| Crystal | Space group | System | Functional | Average volume per atom [Å³ per atom] | lab value |
|---|---|---|---|---|---|
| K2NbRuO6 | No. 225 | - | GGA-PBEsol | 12.0 | - |
| AlGaSb2 | R3m | 2 + 2 superlattice | PET-MAD-S 1.6 (machine-learned potential) | 29.2 | - |
| HfMnAu4 | No. 123 | at 16 GPa | MACE-MPA-0 (machine-learned potential) | 16.5 | - |
| Sn7Se5Te2 | R-3m | - | r2SCAN0+SOC | 28.3 | - |
| Sn3GeO8 | Pmmm | - | rev-vdW-DF2 | 12.0 | - |
| Au5Ag | P-6m2 | - | HISS | 17.6 | - |
| Sc3GeTe2 | No. 71 | - | N12 | 22.6 | - |
| Cu2InGaSe4 | No. 82 | - | LDA | 22.1 | - |
| Y2NS | No. 160 | - | GGA-PBEsol | 17.4 | - |
| Sc2AuCu | No. 225 | - | SCAN | 18.0 | - |
| BeCdSe2 | No. 8 | at 0.5 GPa | PET-OMAD-S+D3(BJ) (machine-learned potential) | 20.9 | - |
| Ca2LaTaO6 | No. 12 | - | r²SCAN | 14.3 | - |
| HfWTi2Si4 | No. 6 | - | HSE | 14.9 | - |
| La3Ni2Au2 | No. 12 | - | PET-OMat-S (machine-learned potential) | 24.1 | - |
| MgCdZnSe2S | C2 | - | GGA-PBEsol | 24.3 | - |
| Cu3N | Pm-3m | +2.4% biaxial strain in the (110) plane | GGA-PBEsol | 13.7 | unstrained Cu3N (Pm-3m): volume = 13.87 Å³/atom (diffraction) |